GaSbNAs [Pmn2₁] by HSE06 => volume 19.6 A^3/atom
RbHI₂ [I4/mcm] by rSCAN => volume 38.3 A^3/atom
Pd₂Te₂SeS [Pm] by LDA => volume 20.4 A^3/atom
Ba₂STe [R3̄m] by PET-OMAD-S (machine-learned potential) => volume 36.5 A^3/atom
ScSbGa₂O₆ [Pcc2] by PBEsol => volume 12.6 A^3/atom
Sc₂AlN₃ [P3̄m1] by r2SCAN => volume 10.4 A^3/atom
Li₂SnN₂ [P3̄m1] by LDA => volume 9.7 A^3/atom
Hf₃Rh [Fm3̄m] by BEEF-vdW => volume 19.4 A^3/atom
Cr₃Si [Fm3̄m], +1.6% uniaxial deformation along [001] by LDA (remark: doubtful) => volume 11.0 A^3/atom [observed: unstrained Cr3Si (Pm-3n): volume = 11.81 Å³/atom (diffraction)]
ScInBiO₂ [I4mm], under biaxial strain of +2.4% in the (001) plane by HSE06 => volume 18.9 A^3/atom
thortveitite-type Sc₂Si₂O₇ by BEEF-vdW => volume 11.9 A^3/atom [observed: volume = 11.47 Å³/atom (diffraction)]
Na₂HgTe [Fm3̄m] by PET-OMat-S (machine-learned potential) => volume 28.2 A^3/atom
Cu [Fm3̄m], -1% uniaxial deformation along [001] by PET-OMAD-S (machine-learned potential) => volume 11.3 A^3/atom [observed: unstrained Cu (Fm-3m): volume = 11.81 Å³/atom (diffraction)]
CaF2 [Fm-3m], -0.75% uniaxial strain along [111] by PBEsol => volume 13.3 A^3/atom [observed: unstrained CaF2 (Fm-3m): volume = 13.58 Å³/atom (diffraction)]
Cs3KS2 [P-4m2] by PET-OMAD-S (machine-learned potential) => volume 40.6 A^3/atom
KNa₂PO₃S [Cm] by MACE-MPA-0 (machine-learned potential) => volume 17.2 A^3/atom